Compound; Symmetry; System; Theory; Remark; Result; observed
RuIr; P4/mmm; -; PBE; -; V/N 14.1 Å3/atom; -
Mn2CoF9; P-3m1; -; r2SCAN; -; theoretical gap between occupied and unoccupied bands at the sampled k-points (may overestimate the band gap, reported as 0 below 0.1 eV) 0.00 eV; -
InAlN2; P3m1; -3% biaxial strain in the (0001) plane; PBE; -; V/N 12.7 Å3/atom; -
Cu6SnSi; Pmm2; -; PBEsol; -; d_max from Cu to its first coordination shell 2.982 angstrom; -
Sn3Si2GeSe12; P1; -; SevenNet-0 (machine-learned potential); without LO-TO splitting; highest optical phonon frequency at Γ 387 cm⁻¹; -
GaZn2; I4/mmm; using the GaAl2 cell parameters; PBEsol; -; "mean nearest-neighbor separation 2.785 angstrom; average distance from the Zn site to its 12 nearest neighbors 2.847 angstrom"; -
Mg3CdZn2O6; Pm; -; PBE; doubtful; harmonic mean of the directional hole effective masses 0.766 mₑ; -
alpha-LiGaO2; R-3m; +1.2% uniaxial strain along [11-20]; MACE-MPA-0+D3(BJ) (machine-learned potential); -; V/N 8.8 Å3/atom; unstrained LiGaO2 (Pna21): volume 10.75 Å³/atom (diffraction)
TiSnS4; -; free-standing 2D crystal, +2.4% in-plane biaxial strain; PBE; -; "mean nearest-neighbor separation 2.504 angstrom; thickness between the outermost atoms 2.826 angstrom; shortest S–X distance (X in the first shell) 2.470 angstrom; d_max from S to its first coordination shell 2.652 angstrom"; -
YSn3; Pm-3m; -; LDA (VWN); doubtful; "near-Fermi-level density of states (DOS, window half-width ≈ 0.2 eV) 0.477 states/eV per atom; average vF 7.227 10⁵ m/s"; -
Pd; Fm-3m; -; PBEsol; -; V/N 14.5 Å3/atom; volume 14.71 Å³/atom (diffraction)
SnSi3CGe3; Cm; -; LDA; doubtful: it includes the strain energy of another functional's geometry; ΔHf 0.18 eV/atom; -
ZrTiSe4; P-3m1; using the ZrSnSe4 cell parameters; PBE; doubtful; near-Fermi-level density of states (DOS, window half-width ≈ 0.4 eV) 0.253 states/eV per atom; -
zinc pyroarsenate; C2/m; external pressure of 3 GPa; PBE; -; "a-axis lattice constant 6.641 angstrom; b-axis lattice constant 8.556 angstrom; unit-cell parameter c 4.836 angstrom; ρ_calc 4.881 g/cm3; mean nearest-neighbor separation 1.770 angstrom; average distance from the As site to its 4 nearest neighbors 1.716 angstrom"; -
Co2Ag2Al3; Cm; -; PET-OMat-S (machine-learned potential); -; V/N 14.7 Å3/atom; -
MgCd2ZnSe4; Amm2; -3.6% uniaxial strain parallel to [100]; PBEsol; -; "d_max from Cd to its first coordination shell 2.643 angstrom; average lateral strain 1.211 %"; -
SbI3; -; sheet; LAK; -; theoretical smallest direct gap 2.607 eV; -
SnCu3O4; P3m1; -; PBEsol; -; near-Fermi-level density of states (DOS, window half-width ≈ 0.2 eV) 0.877 states/eV per atom; -
α-cristobalite silica; P4_32_12; +2% uniaxial strain parallel to [110]; PBE; -; "a-axis lattice constant 5.122 angstrom; unit-cell parameter c 7.087 angstrom; ρ_calc 2.147 g/cm3; mean nearest-neighbor separation 1.635 angstrom; shortest Si–X distance (X in the first shell) 1.635 angstrom; d_max from Si to its first coordination shell 1.636 angstrom"; "unstrained SiO2 (cristobalite, P41212): density 2.26 g/cm³ (X-ray density, phase in fly ash sintered at 1200 C, X-ray diffraction); unstrained SiO2 (α-cristobalite, P41212): a = 4.971, c = 6.928 Å (296 K)"
Ba2ZrTiO6; Fm-3m; -; PBEsol; -; ΔHf -3.30 eV/atom; -
MnGaGe; P4/nmm; under biaxial strain of -0.5% in the (100) plane; PBE; doubtful; spin polarization around the Fermi energy -35.17 %; -
Ge3Si3N8; Pm; +2.4% biaxial strain in the (100) plane; MACE-MPA-0 (machine-learned potential); -; V/N 11.9 Å3/atom; -
Ta2RuCu; P4mm; -; PBEsol; -; V/N 15.1 Å3/atom; -
NaCl-type tin monoselenide; -; -; PET-OMAD-S (machine-learned potential); -; "polycrystalline longitudinal sound velocity 3.731 km s⁻¹; polycrystalline shear wave velocity 1.900 km s⁻¹; Debye temperature from elastic constants 213.2 K"; "SnSe (Pnma): transverse speed of sound 1250 m/s, or 1.25 km/s (ultrasonic pulse echo); SnSe (orthorhombic distorted rock salt, Pnma): Debye temperature 188 K (300 K); SnSe (α, Pnma): longitudinal speed of sound 2717 m/s"
chromium(II,III) fluoride; C2/c; -; PBEsol; -; largest local magnetic moment (spin contribution) 3.642 μB; ordered moment 2.66 μB (for Cr, 2 K, neutron powder diffraction)
Cd4HgS5; P3m1; -0.8% uniaxial strain parallel to [0001]; PBEsol; -; V/N 24.9 Å3/atom; -
TiVO4; Cmmm; +1.6% biaxial strain in the (100) plane; PBE+U; -; theoretical band-gap energy 0.87 eV; -
HfZr2SiO8; R-3m; using the HfZr2TiO8 cell parameters; PBEsol; -; effective mass of electrons 1.35 mₑ; -
Co2Si; Fm-3m; spins alternating (110) planes; PBE; -; "largest local magnetic moment (spin contribution) 0.000 μB; energy difference ΔE relative to the calculation started from ferromagnetic (FM) order 2.44 meV per Co atom"; -
Co2PdNiGe4; Pm; +2% uniaxial strain parallel to [010]; PET-OMat-S (machine-learned potential); -; V/N 14.2 Å3/atom; -
VSnSe4; P2/m; -; rVV10; -; magnetic moment per atom 0.00 μ_B/atom; -
LiBaAs; P-6m2; -2.4% biaxial strain in the (0001) plane; PBE; without LO-TO splitting; highest optical phonon frequency at Γ 375 cm⁻¹; -